First-principles data

crystal & symmetry & case & experiment & method & remark & result \\
\hline
ordered Hg$_{0.5}$Zn$_{0.5}$Se$_{0.25}$S$_{0.25}$Te$_{0.5}$ & No. 156 & under uniaxial strain of +1.5% in the [0001] direction & - & CHGNet 0.3.0 (machine-learned potential) & - & volume 29.4 Å³ per atom \\
HfO$_{6}$Pb$_{2}$Sn & P4/mmm, #123 & - & - & HSE06@PBE & - & computed smallest direct gap 3.624 eV \\
rutile-type F$_{2}$Pd & - & - & - & PBE & doubtful & mean distance to the nearest neighbour 2.103 Å \\
AlB2-type ZrB2 & P6/mmm & - & - & optB88-vdW & - & density of states within about 0.2 eV of the Fermi level 0.100 states/eV per atom \\
O$_{6}$RuSr$_{2}$Zr & P4/mmm, #123 & - & - & PBE & not the ground state & density of states within about 0.2 eV of the Fermi level 0.370 states/eV per atom; spin polarisation near the Fermi level 2.53 %; largest spin moment on one atom 0.997 μB \\
CdTe5 & Pmna & - & - & PBE+D4 & - & energy of formation 0.08 eV per atom \\
SiGe & P3m1 & - & - & PBEsol & - & elastic constant C33 190.0 GPa; elastic constant C44 44.46 GPa; Poisson's ratio (Hill average) 0.218; Vickers hardness (empirical estimate) 8.570 GPa; longitudinal speed of sound in a polycrystal 6.321 km/s; transverse speed of sound in a polycrystal 3.796 km/s \\
B2 NiSi & Pm$\bar{3}$m, #221 & - & NiSi (Pnma): volume = 12.09 Å³/atom (diffraction) & PBE & - & volume 11.4 Å³ per atom \\